DFT results

Hf4Fe3Rh (Pmmm) | WC | net magnetic moment μ: 0.10 μB/atom
tetragonal UYO4 (P4/mmm) | MGGAC | net magnetic moment μ: 0.17 μB/atom
rhombohedral NiGeO3 (R32), 88% unlike-species pairs, R32 ordering | PET-OMat-S (machine-learned potential) (remark: not the ground state) | bulk elastic modulus: 192 GPa
hcp scandium | r²SCAN | density of electronic states g(E) within roughly 0.4 eV on either side of the Fermi level: 1.688 states/eV per atom
orthorhombic Ga2MgSiAs4 (Aem2) | r²SCAN | configurational energy (I-42m ordering taken as zero): 24.85 meV atom⁻¹
monoclinic VTiMgO4 (Cm) | PBEsol (remark: not the ground state) | calculated bandgap energy: 0.00 eV
Ba6MgPbO2 (Fm-3m) | r2SCAN+rVV10 | density of electronic states g(E) within roughly 0.2 eV on either side of the Fermi level: 0.868 states/eV per atom
Pb7S5Se2 (R-3m) | r²SCAN (remark: doubtful) | orientationally averaged effective hole mass (harmonic average): 0.148 m_0
rhombohedral CoMnTi2Sb2 (R3m) | PBEsol | mean atomic volume: 17.1 Å³ per atom
orthorhombic Nb2TaC3 (Immm), under 3 GPa pressure | r²SCAN | mean atomic volume: 11.1 Å³ per atom
monoclinic carbon disulfide (CS2) (C2/c) | optPBE-vdW | mean atomic volume: 28.0 Å³ per atom
monoclinic SnCu3In2Sb3 (Cm), -1.5% strain applied along the [010] axis | PBEsol | mean atomic volume: 21.7 Å³ per atom
Sc2S3 (Fddd), +1.2% biaxial strain in the (001) plane | DD-PBE0 | calculated minimum direct band gap: 2.010 eV [experimental value: unstrained Sc2S3 (Fddd): band gap = 2.8 eV]
Cr3Ru7 (C2/m) | r²SCAN | mean atomic volume: 13.0 Å³ per atom
monoclinic HfSnS2Se2 (C2/m) | HSE06+D3(BJ) | calculated minimum direct band gap: 1.288 eV
tetragonal AgMgBa (P4/nmm) | WC | density of electronic states g(E) within roughly 0.2 eV on either side of the Fermi level: 0.771 states/eV per atom | C12: 24.30 GPa
tetragonal Ga2GdSb (P4/mmm) | SevenNet-l3i5 (machine-learned potential) | mean atomic volume: 23.0 Å³ per atom
Pb (Im-3m), -0.5% uniaxial strain along [001] | MEAM (force field) | mean atomic volume: 27.7 Å³ per atom [experimental value: unstrained Pb (Fm-3m): volume = 30.32 Å³/atom (diffraction)]
orthorhombic Al4InP4Sb (Imm2) | SevenNet-l3i5 (machine-learned potential) | bulk elastic modulus: 66 GPa
orthorhombic In6AgZnAu4Y4Ca2 (Imm2) | BEEF-vdW (remark: doubtful: it includes the strain energy of another functional's geometry) | ΔE_f: -0.58 eV/atom
trigonal NiRhRu4 (P3m1), under 7.5 GPa pressure | HSE06 | calculated bandgap energy: 0.00 eV
TaMnCu6 (P4/mmm) | rVV10 (remark: doubtful: the cell is unstable against strain in DFT) | C11: 134.0 GPa | C12: 153.1 GPa | C13: 111.0 GPa | C33: 210.0 GPa | C44: 77.94 GPa
rhombohedral Pb2CuLiCl6 (R3) | DD-r2SCANH | calculated bandgap energy: 4.63 eV
hexagonal Ta2Ca3O3S4 (P6_3) | PBEsol | C11: -427.6 GPa | C12: 563.7 GPa | C13: 50.14 GPa | C33: 131.4 GPa | C44: 28.56 GPa
OsGe (P213) | MS1 | mean atomic volume: 14.4 Å³ per atom
monoclinic NbTaMo2As6 (Cm), under 3 GPa pressure | HSE06 | density of electronic states g(E) within roughly 0.2 eV on either side of the Fermi level: 0.323 states/eV per atom
monoclinic In4SrBaO8 (Pm), under 8 GPa pressure | PBEsol | orientationally averaged effective hole mass (harmonic average): 1.377 m_0
cubic BiFePb2O6 (Fm-3m), cell parameters taken from Ba2FeBiO6 | MS-B86bl | density of electronic states g(E) within roughly 0.2 eV on either side of the Fermi level: 0.090 states/eV per atom | DOS spin polarization near E_F: -11.98 % | maximum site-projected spin moment: 2.644 μ_B
cubic SnCoAu2 (F-43m) | PBEsol+SOC | density of electronic states g(E) within roughly 0.2 eV on either side of the Fermi level: 0.891 states/eV per atom | maximum site-projected spin moment: 1.347 μ_B | magnitude of the largest atomic orbital magnetic moment: 0.163 μ_B
tetragonal HfCrCN (I-4m2) | HSE06 | net magnetic moment μ: 0.70 μB/atom
monoclinic Be2Cd3STe4 (Cm), +3% shear, axes [010] and [100] | HSE06 | calculated minimum direct band gap: 1.980 eV | orientationally averaged effective hole mass (harmonic average): 0.321 m_0 | E_strain: 1.340 meV atom⁻¹ | shear stress component: 0.520 GPa
trigonal BAl2P2As (P3m1) | WC (remark: doubtful) | effective mass of electrons: 0.18 m_0